Simulation summary

[r²SCAN+rVV10] BiIn3Te4 (I4/mmm), (101) surface: workfunction = 4.39 eV
[HSE06] ordered In0.5Al0.5P (Pmn21): calculated minimum direct band gap = 2.08 eV [measured: In0.5Al0.5P (alloy, F-43m): smallest direct gap = 2.69 eV (film, 5 K)]
[r²SCAN+D4] BiAsO4 (P21/m): volume = 14.6 Å^3/atom [measured: BiAsO4 (P21/c): volume = 13.35 Å³/atom (diffraction)]
[r2SCAN] antifluorite Li2S (Fm-3m): volume = 15.4 Å^3/atom [measured: volume = 15.62 Å³/atom (diffraction)]